Simulation summary

According to our DFT code (PBEsol), GaSb: GaSb with 2 Si added, and 1 Ga and 2 Sb removed, in charge state −2, structure ac01a5 has an E_rel (start = 0) of -0.67 eV. At the r2SCAN level, AlNSc3 in Pm-3m shows an E_f of -1.20 eV atom⁻¹. At the r2SCAN+rVV10 level, ZrAsSe in P4/nmm shows a V/N of 19.6 Å³/atom. At the r2SCAN+rVV10 level, the (110) facet of PdSr in Pm-3m shows a surface energy γ of 0.77 J/m^2. According to r2SCAN, chalcopyrite As2CdSi in I-42d has a calculated density of 5.04 g/cc, a decomposition energy (negative if stable) of -48 meV per atom and a cohesive energy per atom of 3.07 eV atom⁻¹. When it is measured, the density is 5.12 g/cm³ (chalcopyrite, X-ray density, X-ray diffraction). At the r2SCAN level, AcAlO3 in Pm-3m shows a static k value of 23.1. At the the study of adsorption in HSE06 (starting from r2SCAN+rVV10's structures) level, the (100) facet of ordered PtI1.5Cl0.5 in P2_1/c shows an E_ads of CO (HSE06) of -0.15 eV. According to r2SCAN+rVV10, LaPt3S4 in Pm-3n has a calculated density of 9.39 g/cc, a decomposition energy (negative if stable) of 36 meV per atom, a cohesive energy per atom of 5.44 eV atom⁻¹ and a D(EF) of 0.46 per eV per atom. At the r2SCAN level, CSn2Zr2 in P-3m1 shows a calculated VBM–CBM gap of 0.00 eV. At the r2SCAN+rVV10 level, the (100) surface of TaOCl2 in C2/m shows a semilocal ionization energy of 5.97 eV and a semilocal EA of 4.83 eV. At the r2SCAN+rVV10 level, NaInGeO4 in Pnma shows a hole effective mass in the heaviest direction of 32.63 m₀, an energy separation between the highest and second-highest valence bands at the VBM k-point of 0.06 eV, a minimum CB to CB+1 separation ΔE_min around the CBM of 1.76 eV, a minimum splitting between the top two valence bands near the VBM of 0.00 eV, an energy of the lowest opposite-spin conduction state above the conduction band minimum of 0.00 eV and an absolute VBM offset between spin channels of 0.00 eV. At the r2SCAN+rVV10 level, Ba2CuO2Cl in R-3m shows a calculated density of 4.56 g/cc, a decomposition energy (negative if stable) of -11 meV per atom and a cohesive energy per atom of 4.98 eV atom⁻¹. According to r2SCAN broken-symmetry total energies, a complex of NV⁻ and three side-position Si impurities (10% ²⁹Si) in diamond (0.5% ¹³C) at an applied strain of (+2, +2, 0)% has an energy of the S = 0 state relative to the S = 1 state of 0.26 eV. According to RPBE, the (11-21) facet of Pd2Si in P-62m has a RPBE-calculated hydrogen adsorption energy ΔE_H* of -0.22 eV, a RPBE-calculated sulfur adsorption energy ΔE_S* of -0.74 eV and a DFT-RPBE ΔΔE_ads(H − S) of 0.52 eV. According to r2SCAN, O2RaSr in Fd-3m has an E_f of -2.70 eV atom⁻¹. According to r2SCAN, Sb4V5 in I4/m (without spin polarization) has a calculated density of 7.37 g/cc, a cohesive energy per atom of 3.89 eV atom⁻¹ and a D(EF) of 0.738 per eV per atom. At the DFT code (LDA, charged gate) level, H|Si1Ge1|Br at −2.8% strain with 12×10¹² electrons per cm² shows a band gap change due to the Stark effect of -73 meV and a CET of 1.62 nm. At the PBE level, the Y3Si5/Si junction with Lu-first stacking and a doping level of 3 × 10²⁰/cm³ shows an ideal work of adhesion of 2.57 J/m^2. At the r2SCAN level, VIrGe in Pnma (no spin) shows a V/N of 14.4 Å³/atom. According to r2SCAN, the (130) facet of CuNb3Ru2Sn3 in Cc (remark: may be polar) has a surface energy γ of 1.93 J/m^2. At the PBE level, BaMg2Si2 in I4/mmm shows a calculated density of 3.35 g/cc, a decomposition energy (negative if stable) of -8 meV per atom, a cohesive energy per atom of 3.15 eV atom⁻¹ and a D(EF) of 0.24 per eV per atom. According to r2SCAN+rVV10, harmonic, P2Th in P2_1/m has a min ω_opt(Γ) (r2SCAN, < 0 if imaginary) of 66 cm-1, a r2SCAN maximum zone-center phonon frequency without the nonanalytic correction of 352 cm-1, a softest cell-doubling zone-boundary phonon in r2SCAN (imaginary frequencies given as negative) of 44 cm-1, a max. imag. phonon freq. (r2SCAN, listed as negative, 0 if none) of 0 cm-1, an ω_max (r2SCAN) of 352 cm-1 and a phonon DOS centroid (r2SCAN) of 192 cm-1. At the r2SCAN+rVV10 level, the (112) facet of α-Si2Th shows a work function Φ of 3.89 eV. At the VASP (HSE06 on PBE+U geometries) level, the barium–oxygen complex in 10 nm thick Ga17In19N36 shows an energy level above the valence-band maximum (VBM) of 0.6745 eV and an electron capture barrier of 0.0922 eV. At the r2SCAN+rVV10 level, K2P5Rh3Ru3 in I-4m2 shows an E_f of -0.75 eV atom⁻¹. At the r2SCAN level, BiO3Pr in P3m1 (remark: 4f moments left out) shows a net magnetization of 0.00 μB per atom. At the DFT code (r2SCAN) level, MoC on 1.8 nm HfO2 and 0.4 nm SiO2, cap plane with 2 Al, oxygen plane with 1 N shows a threshold voltage of 0.138 V, a number of channel carriers per unit area of 11.8 10¹²/cm² and a Φm,eff of 4.33 eV. According to r2SCAN, YbNi4As2 in P42/mnm has a calculated density of 9.63 g/cc, a decomposition energy (negative if stable) of 1 meV per atom, a cohesive energy per atom of 4.37 eV atom⁻¹ and a D(EF) of 0.89 per eV per atom. According to r2SCAN+rVV10, IKO3 in P2_13 has an E_f of -1.02 eV atom⁻¹. In experiments on IKO3 (P1), the formation enthalpy is -121.69 kcal/mol (298 K). At the PBE level, YCo3 in R-3m shows a V/N of 14.6 Å³/atom. When it is measured, the volume is 14.79 Å³/atom (diffraction). According to RPBE, the (010) facet of β-BMo in Cmcm has a RPBE-calculated hydrogen adsorption energy ΔE_H* of -0.11 eV. At the HSE06 level, ZnBeTe2 in I-42d shows a calculated smallest direct gap of 2.84 eV, a calculated density of 5.38 g/cc and a decomposition energy (negative if stable) of 11 meV per atom.